First-principles data

rev-vdW-DF2 run on trigonal Mg-Pd-Zn compound Mg6Pd2Zn in P-3m1, (11-20) slab, 4.6 Å film finished: work function φ = 3.43 eV
PBEsol run on ScPt6Zn in P4/mmm, Hg substituting for Zn, 1 in 4 finished: DOS near E_F (about ±0.4 eV) = 0.690 states/eV per atom
PET-OMAD-S (machine-learned potential) run on orthorhombic gold indium antimonide Au3In4Sb2 in Immm finished: average volume per atom = 24.2 Å3/atom
HSE06 run on orthorhombic potassium cadmium oxide K2CdO2 in Pbcn finished: unit cell dimension a = 10.04 angstrom, unit cell dimension b = 6.207 angstrom, c = 6.191 angstrom, ρ_calc = 3.833 g/cm3, mean nearest-neighbour distance = 2.372 angstrom, min. internuclear distance = 2.184 angstrom [experiment: a = 10.089, b = 6.186, c = 6.152 Å (diffraction, on the paper's own axes)]